Simulation summary

According to DFT-PBEsol, a neutral vacant vanadium site in a sheet of vanadium oxyphosphate (28-atom host supercell) (remark: doubtful) has an electron affinity (EA) of 7.8 eV.

When ZrSe2 (P-3m1) is measured, the smallest direct gap is 1.61 eV. According to HSE06+D3, zirconium(IV) selenide (R-3m) has a theoretical direct band gap of 1.852 eV and a directional harmonic mean hole mass ⟨1/m_h*⟩⁻¹ of 0.278 m0.

At the DFT-PBEsol level, Ca2LuSbO6 (R-3) shows an elastic stiffness c13 of 79.21 GPa, an elastic stiffness c33 of 207.6 GPa, an elastic stiffness c44 of 75.22 GPa, a Poisson's ratio from the Hill-averaged bulk and shear moduli of 0.269, a polycrystalline P-wave velocity of 6.380 km s⁻¹ and a v_t (polycrystal) of 3.589 km s⁻¹.

At the DFT-r2SCAN level, the Mg2YIn3 (100) surface (Cmmm) (6.8 Å slab) (remark: doubtful) shows an electronic DOS in a window of about ±0.2 eV centered on the Fermi energy of 0.549 states/eV per atom.

At the DFT-r2SCAN level, a neutral native scandium interstitial in Sc5GeSe5 (P-1) (33-atom cell, chemical potentials of the pure elements) shows a defect formation energy of -1.4 eV.

According to MACE-MPA-0 (machine-learned potential), HfZr2NbN4 (R3m) has a volume of 12 A^3/atom.

According to SG4, Ti5ReMo2 (Pmm2) has a ΔE_f of -0.1 eV/atom.

According to vdW-DF2, the BaMg2AgGa (100) surface (I4mm) (9.3 Å slab) (remark: doubtful: it includes the strain energy of another functional's geometry) has a surface energy of 0.6 J/m².